DFT results

Calculations on CdHgZn6S8 (space group P3m1) with GGA-PBEsol (remark: without LO-TO splitting) yield a highest optical phonon frequency at Γ of 343 cm-1.
With HSE, we obtain for ordered KCuSe0.25S0.75 (space group #44) (+2.4% biaxial strain in the (010) plane) (remark: without LO-TO splitting) a highest optical phonon frequency at Γ of 267 cm-1.
Calculations on Cs2AgRhF6 (space group #225) with r²SCAN (remark: without LO-TO splitting) yield a highest optical phonon frequency at Γ of 491 cm-1.
Calculations on Cs3ReO4 (space group #121) with r2SCAN+D3(BJ) (remark: without LO-TO splitting) yield a highest optical phonon frequency at Γ of 856 cm-1.
With AM05, we obtain for δ-Pd2Al3 (space group #164) (remark: without LO-TO splitting) a highest optical phonon frequency at Γ of 342 cm-1.
With r²SCAN, we obtain for ordered Hf0.5Zr0.5Ni2B2 (space group #65) (+1.2% shear strain between [001] and [010]) (remark: without LO-TO splitting) a highest optical phonon frequency at Γ of 692 cm-1.
With r²SCAN, we obtain for Sr2YScNi4Zn2 (space group #21) (remark: without LO-TO splitting) a highest optical phonon frequency at Γ of 216 cm-1.
Calculations on Mg2STe (space group Pmn21) (at 1.5 GPa) with r²SCAN (remark: without LO-TO splitting) yield a highest optical phonon frequency at Γ of 351 cm-1.
With r²SCAN, we obtain for ordered Rb0.5Li0.5Cl (space group #63) (remark: without LO-TO splitting) a highest optical phonon frequency at Γ of 381 cm-1.
With GGA-PBEsol, we obtain for VWGe4 (space group #12) (remark: without LO-TO splitting) a highest optical phonon frequency at Γ of 273 cm-1.
Calculations on Ba2MnO2Cl2 (space group I4/mmm) with r2SCAN+rVV10 (remark: not the ground state; without LO-TO splitting) yield a highest optical phonon frequency at Γ of 402 cm-1.
With GGA-PBEsol, we obtain for LaPt2Ge2 (space group #139) (on the lattice of LaFe2Ge2) (remark: without LO-TO splitting) a highest optical phonon frequency at Γ of 325 cm-1.
Calculations on La4Ga2O (space group I4/mmm) with HSE (remark: without LO-TO splitting) yield a highest optical phonon frequency at Γ of 367 cm-1.
With SevenNet-0 (machine-learned potential), we obtain for Mg6AgGa (space group #139) (remark: without LO-TO splitting) a highest optical phonon frequency at Γ of 204 cm-1.
With HSE, we obtain for ordered SrAuAs0.75P0.25 (space group #44) (-1.5% biaxial strain in the (001) plane, other dimensions held) (remark: without LO-TO splitting) a highest optical phonon frequency at Γ of 310 cm-1.
Calculations on orthorhombic SrCuO2 (+3.6% shear strain between [010] and [001]) with PET-OMat-S (machine-learned potential) (remark: without LO-TO splitting) yield a highest optical phonon frequency at Γ of 555 cm-1. As measured, unstrained SrCuO2 (Cmcm) has a highest zone-centre phonon of 580 cm⁻¹ (single crystal, polarized far-infrared reflectivity fit).
With rVV10, we obtain for SnZnTe2 (space group #160) (at 1 GPa) (remark: without LO-TO splitting) a highest optical phonon frequency at Γ of 189 cm-1.
Calculations on CsLi2Cl2I (space group P21/m) with GGA-PBEsol (remark: without LO-TO splitting) yield a highest optical phonon frequency at Γ of 479 cm-1.
Calculations on Ag3Si2 (space group #166) with HSE (remark: without LO-TO splitting) yield a highest optical phonon frequency at Γ of 261 cm-1.
Calculations on cristobalite-type germanium dioxide (space group #92) with r²SCAN (remark: without LO-TO splitting) yield a highest optical phonon frequency at Γ of 948 cm-1. Measurements on GeO2 (rutile-type, P42/mnm) find a highest zone-centre phonon of 873 cm⁻¹ (300 K, micro-Raman spectroscopy).
With SevenNet-l3i5 (machine-learned potential), we obtain for Sn9C (space group #160) (remark: without LO-TO splitting) a highest optical phonon frequency at Γ of 485 cm-1.
Calculations on ordered Mg0.2Cd0.2Zn0.6S (space group #160) with MACE-MPA-0+D3(BJ) (machine-learned potential) (remark: without LO-TO splitting) yield a highest optical phonon frequency at Γ of 384 cm-1.
With r²SCAN, we obtain for Si7Ge9 (space group P3m1) (+2.4% uniaxial strain along [0001], other dimensions held) (remark: without LO-TO splitting) a highest optical phonon frequency at Γ of 477 cm-1.
With GGA-PBEsol, we obtain for AgAu4Sn (space group #216) (remark: without LO-TO splitting) a highest optical phonon frequency at Γ of 227 cm-1.